hexagonal TiLa<sub>3</sub>O<sub>6</sub> (P-62m, no. 189) / PBEsol / density of states within about 0.4 eV of the Fermi energy: 0.465 states/eV per atom / near-E<sub>F</sub> spin polarization: 40.89 % / maximum atom-resolved spin moment: 0.470 μ_B
trigonal Zr<sub>2</sub>HfN<sub>3</sub> (P-3m1, no. 164) / optB88-vdW / calculated E<sub>gap</sub>: 0.00 eV
rhombohedral Co<sub>3</sub>RuSi<sub>4</sub> (R3, no. 146), V<sub>Ru</sub><sup>×</sup> center, 32 atoms/cell / PBEsol / average outward breathing displacement of the defect's nearest neighbours: -0.082 angstrom / largest host-atom relaxation distance: 0.159 angstrom
Al2CTe (R3m), (11-20) surface, 7.3 Å film / SevenNet-0 (machine-learned potential) / surface energy per unit area: 0.44 J/m^2
AlGaN<sub>2</sub>, (11-20)-oriented film, approximately 8 Å thick, with B on the outermost Ga sites / LDA / IP: 5.45 eV
FeB (Pnma) / r²SCAN / density of states within about 0.2 eV of the Fermi energy: 0.604 states/eV per atom / near-E<sub>F</sub> spin polarization: -32.30 % / maximum atom-resolved spin moment: 1.901 μ_B; vs experiment: ordered moment 1.1 μB (for Fe, 4 K, magnetisation)
trigonal Al<sub>2</sub>W<sub>3</sub>Ti<sub>3</sub>C<sub>4</sub> (P-3m1, no. 164) / LDA / density of states within about 0.4 eV of the Fermi energy: 0.414 states/eV per atom
trigonal AlBN<sub>2</sub>(11-20) surface (P3m1, no. 156), t<sub>film</sub> = 7.1 Å / PBE0@PBE / CBM depth below vacuum: 2.17 eV